Computed values

With r2SCAN meta-GGA, we obtain for orthorhombic Cd1 Cs1 Se3 Tb1 (space group Cmcm) a lattice constant b of 16.119 Å and a lattice constant c of 11.180 Å. In experiments on it, a = 4.261, b = 15.832, c = 11.11 Å (153 K, diffraction, on the paper's own axes).
Calculations on monoclinic As1 K3 S11 Ta2 (space group Cc) with DFT (PBE) yield a lattice constant b of 13.006 Å, a lattice constant c of 9.720 Å and a cell angle β of 98.91 degrees.
Calculations on orthorhombic Cr1 K2 O4 (space group Pnma) with DFT (PBEsol) yield a lattice constant b of 5.850 Å and a lattice constant c of 10.347 Å. Experimentally, Cr1 K2 O4 (Pnma) has a = 7.663, b = 5.922, c = 10.388 Å (diffraction, on the paper's own axes).
Calculations on olivine-type BeAl2O4 with DFT (PBE) yield a lattice constant b of 5.529 Å and a lattice constant c of 4.463 Å. When BeAl2O4 (Pnma) is measured, a = 9.396, b = 5.471, c = 4.424 Å (298 K, diffraction, on the paper's own axes).